Calculated properties

We ran HSE06 hybrid DFT on Cd2Ag3 (space group Immm) (-4.5% uniaxial strain along [001]) and found that its lowest Γ-point phonon frequency excluding acoustic modes (imaginary reported as negative) is 41.08 cm^-1. We ran PET-OMAD-S (machine-learned potential) on CdSiP2 chalcopyrite and found that its lowest Γ-point phonon frequency excluding acoustic modes (imaginary reported as negative) is 62.67 cm^-1, its directionally averaged lattice thermal conductivity κ_L at 300 K is 10.72 W/m-K, its phonon thermal conductivity perpendicular to the c-axis at 300 K is 11.00 W/m-K, its c-axis phonon thermal conductivity κ_ph at T = 300 K is 10.17 W/m-K and its direction-averaged lattice contribution to the thermal conductivity at 300 K with every element isotopically pure is 11.03 W/m-K. Experiment gives it a thermal conductivity of 13.6 W/(m K) (chalcopyrite, single crystal). We ran DFT-LDA on rutile-type RuO2 and found that its lowest Γ-point phonon frequency excluding acoustic modes (imaginary reported as negative) is 177.9 cm^-1. When Si3As4 (space group P-43m) is calculated with r2SCAN meta-GGA, the lowest Γ-point phonon frequency excluding acoustic modes (imaginary reported as negative) is 102.7 cm^-1, the directionally averaged lattice thermal conductivity κ_L at 300 K is 20.59 W/m-K and the direction-averaged lattice contribution to the thermal conductivity at 300 K with every element isotopically pure is 20.89 W/m-K. We ran rVV10 on VPb2Br6 (space group C2/m) and found that its lowest Γ-point phonon frequency excluding acoustic modes (imaginary reported as negative) is 34.13 cm^-1. When Sr2CoZnO2Se2 (space group P3m1) is calculated with HSE06 hybrid DFT (remark: not the ground state), the lowest Γ-point phonon frequency excluding acoustic modes (imaginary reported as negative) is 53.80 cm^-1. We ran r2SCAN meta-GGA on TaRu3Ge2 (space group P4/mmm) (+1.6% uniaxial strain along [001]) and found that its lowest Γ-point phonon frequency excluding acoustic modes (imaginary reported as negative) is 77.88 cm^-1. We ran r2SCAN meta-GGA on Ag3TaSe2Te2 (space group Cmm2) and found that its lowest Γ-point phonon frequency excluding acoustic modes (imaginary reported as negative) is 34.64 cm^-1, its directionally averaged lattice thermal conductivity κ_L at 300 K is 1.891 W/m-K and its direction-averaged lattice contribution to the thermal conductivity at 300 K with every element isotopically pure is 1.898 W/m-K. When MgMoN2 (space group P63/mmc) (+1.6% uniaxial strain along [11-20]) is calculated with DFT (PBEsol), the lowest Γ-point phonon frequency excluding acoustic modes (imaginary reported as negative) is 118.6 cm^-1, the directionally averaged lattice thermal conductivity κ_L at 300 K is 51.60 W/m-K, the phonon thermal conductivity perpendicular to the c-axis at 300 K is 63.98 W/m-K, the c-axis phonon thermal conductivity κ_ph at T = 300 K is 26.85 W/m-K and the direction-averaged lattice contribution to the thermal conductivity at 300 K with every element isotopically pure is 62.63 W/m-K. We ran r2SCAN+D3(BJ)-ATM on BaIn2O4 (space group I4_1/amd) (on the lattice of BaAu2O4) and found that its lowest Γ-point phonon frequency excluding acoustic modes (imaginary reported as negative) is 88.17 cm^-1, its orientationally averaged electronic relative permittivity ε_r,∞ is 4.027, its direction-averaged n(0) is 2.007 and its extraordinary minus ordinary refractive index is 0.040. When MgCrO2 (space group P4/mmm) is calculated with SOGGA (remark: not the ground state), the lowest Γ-point phonon frequency excluding acoustic modes (imaginary reported as negative) is 225.4 cm^-1. We ran HSE06 hybrid DFT on KNaCa2Br6 (space group R3) (on the lattice of KNaSr2Br6) and found that its lowest Γ-point phonon frequency excluding acoustic modes (imaginary reported as negative) is 37.69 cm^-1. When Ca2TaO4 (space group I4/mmm) (at 2 GPa) is calculated with HSE12, the lowest Γ-point phonon frequency excluding acoustic modes (imaginary reported as negative) is -47.34 cm^-1. When SrPtAs2 (space group P2/m) is calculated with DFT (PBEsol), the lowest Γ-point phonon frequency excluding acoustic modes (imaginary reported as negative) is 86.45 cm^-1. We ran DFT (PBEsol) on In2GaNSb2 (space group P3m1) and found that its lowest Γ-point phonon frequency excluding acoustic modes (imaginary reported as negative) is 30.00 cm^-1. When B2NP (space group P-4m2) is calculated with DFT (PBEsol), the lowest Γ-point phonon frequency excluding acoustic modes (imaginary reported as negative) is 400.6 cm^-1, the directionally averaged lattice thermal conductivity κ_L at 300 K is 120.6 W/m-K, the phonon thermal conductivity perpendicular to the c-axis at 300 K is 122.5 W/m-K, the c-axis phonon thermal conductivity κ_ph at T = 300 K is 116.7 W/m-K and the direction-averaged lattice contribution to the thermal conductivity at 300 K with every element isotopically pure is 127.7 W/m-K. We ran r2SCAN meta-GGA on GeO2 (space group Cc) and found that its lowest Γ-point phonon frequency excluding acoustic modes (imaginary reported as negative) is 33.12 cm^-1, its orientationally averaged electronic relative permittivity ε_r,∞ is 2.612 and its direction-averaged n(0) is 1.616. Experimentally, GeO2 (P42/mnm) has an electronic permittivity of 4.4 (along c). Experimentally, GeO2 (amorphous) has a refractive index of 1.603 (at 656 nm). We ran r2SCAN meta-GGA on ScInWO6 (space group P-31c) and found that its lowest Γ-point phonon frequency excluding acoustic modes (imaginary reported as negative) is 86.44 cm^-1. When RhCuAl2 (space group P4/mmm) is calculated with DFT-LDA, the lowest Γ-point phonon frequency excluding acoustic modes (imaginary reported as negative) is 132.8 cm^-1. We ran GFN1-xTB (tight binding) on Al8P4As3Sb (space group P3m1) and found that its lowest Γ-point phonon frequency excluding acoustic modes (imaginary reported as negative) is 12.48 cm^-1. When In2ZnZrN4 (space group Pm) is calculated with MACE-MPA-0 (machine-learned potential), the lowest Γ-point phonon frequency excluding acoustic modes (imaginary reported as negative) is 81.32 cm^-1. We ran PET-OMAD-S+D3(BJ) (machine-learned potential) on ordered Ga0.2Al0.8As (space group I-4m2) and found that its lowest Γ-point phonon frequency excluding acoustic modes (imaginary reported as negative) is 61.56 cm^-1, its directionally averaged lattice thermal conductivity κ_L at 300 K is 33.65 W/m-K, its phonon thermal conductivity perpendicular to the c-axis at 300 K is 38.19 W/m-K and its direction-averaged lattice contribution to the thermal conductivity at 300 K with every element isotopically pure is 33.82 W/m-K. When Zr4Si2CN (space group P-3m1) (-2.25% biaxial strain in the (0001) plane) is calculated with DFT (PBEsol), the lowest Γ-point phonon frequency excluding acoustic modes (imaginary reported as negative) is 86.49 cm^-1. We ran DFT (PBEsol) on Ti2CuB2 (space group Cmmm) and found that its lowest Γ-point phonon frequency excluding acoustic modes (imaginary reported as negative) is 191.9 cm^-1.